DFT results

At the GW (G₀W₀@PBE) level, HfZrO<sub>4</sub> (Cmmm, No. 65) shows a calculated minimum vertical band gap of 5.248 eV. According to HSE03, Te<sub>3</sub>O<sub>4</sub> (Pmmm, No. 47) (at a pressure of 4 GPa) has a calculated minimum vertical band gap of 1.033 eV. According to DFT (PBEsol), BaFI (P4/nmm, No. 129) (keeping the BaFBr lattice) has a calculated minimum vertical band gap of 3.314 eV. According to DFT (PBE), Sn2GeSiO8 (Pmmm) has a calculated minimum vertical band gap of 0.936 eV. At the revTPSS level, zinc blende GaN (F-43m, No. 216) shows a calculated minimum vertical band gap of 1.507 eV. Measurements on it find a band gap of 3.3 eV (zincblende, 0 K). At the DFT (PBEsol) level, W<sub>3</sub>MoO<sub>12</sub> (P4/mmm, No. 123) (ε = -3% along [100], all other strain components zero) (remark: doubtful: the gap is so narrow that the bands may be crossed or inverted) shows a calculated minimum vertical band gap of 0.291 eV. According to DFT-LDA, Mo<sub>4</sub>S<sub>3</sub>Se<sub>4</sub>Te (P3m1, No. 156) (remark: doubtful: the gap is so narrow that the bands may be crossed or inverted) has a calculated minimum vertical band gap of 1.077 eV. According to HSE06@PBE, YGe2SbTe5 (P3m1) (at 1 GPa) has a calculated minimum vertical band gap of 0.714 eV. According to DFT (PBE), Na<sub>2</sub>Li<sub>2</sub>OTe (R-3m, No. 166) has a calculated minimum vertical band gap of 0.233 eV. At the HSE06@PBE level, MgS (P63mc) (+1.2% biaxial strain in the (0001) plane) shows a calculated minimum vertical band gap of 4.473 eV. According to PBE0@PBE, Sr<sub>2</sub>InSbN<sub>4</sub> (C2/m, No. 12) has a calculated minimum vertical band gap of 2.179 eV. According to DFT (PBEsol), WMoS<sub>2</sub>Se<sub>2</sub> (Pm, No. 6) ((001) in-plane biaxial strain of -1.5%) has a calculated minimum vertical band gap of 1.103 eV. Experiment gives WMoS2Se2 (alloy, P63/mmc) an optical gap of 1.74 eV (nanostructure, UV-Vis absorbance). According to DFT-LDA, ScGaAl2N4 (P3m1) (+1.5% biaxial strain in the (0001) plane) has a calculated minimum vertical band gap of 3.066 eV. At the PBE0@PBE level, ferroelectric LiNbO<sub>3</sub> shows a calculated minimum vertical band gap of 6.175 eV. Experiment gives it a smallest direct gap of 3.9 eV (single crystal, 298 K, direct transition). At the HSE06@PBE level, W<sub>2</sub>Se<sub>3</sub>S (Cm, No. 8) (+2.4% biaxial strain parallel to (001), zero out-of-plane strain) shows a calculated minimum vertical band gap of 1.781 eV. At the HSE06@PBE level, defect stannite ZnIn<sub>2</sub>Se<sub>4</sub> shows a calculated minimum vertical band gap of 1.679 eV. Experiment gives ZnIn2Se4 (I-42m) a band gap of 1.82 eV (film, 293 K, optical absorption). According to HSE06@PBE, SnGeSb<sub>4</sub>S<sub>8</sub> (Cm, No. 8) (keeping the SnGeSb<sub>4</sub>Se<sub>8</sub> lattice) has a calculated minimum vertical band gap of 1.221 eV. At the HSE06@PBE level, Al<sub>2</sub>S<sub>3</sub> (R-3c, No. 167) ((0001) in-plane biaxial strain of +3%) shows a calculated minimum vertical band gap of 3.430 eV. Measurements on unstrained Al2S3 (P61) find a band gap of 4.1 eV. According to GW (G₀W₀@PBE), HfTiO<sub>4</sub> (I-4m2, No. 119) has a calculated minimum vertical band gap of 4.384 eV. At the PBE0 level, Zn3S2Te (P3m1) shows a calculated minimum vertical band gap of 1.779 eV. At the PBEsol0 level, NaYAsBr (R3m) (at 8 GPa) shows a calculated minimum vertical band gap of 3.100 eV. At the PBE+D3 level, NaLiIn<sub>2</sub>Se<sub>4</sub> (C222<sub>1</sub>, No. 20) shows a calculated minimum vertical band gap of 1.528 eV. At the HSE06 hybrid DFT level, BaCl<sub>2</sub> (Pnma, No. 62) (-2.25% biaxial strain parallel to (100), zero out-of-plane strain) shows a calculated minimum vertical band gap of 6.124 eV. According to HSE06 hybrid DFT, tetragonal PbTiO3 (P4mm) has a calculated minimum vertical band gap of 4.006 eV.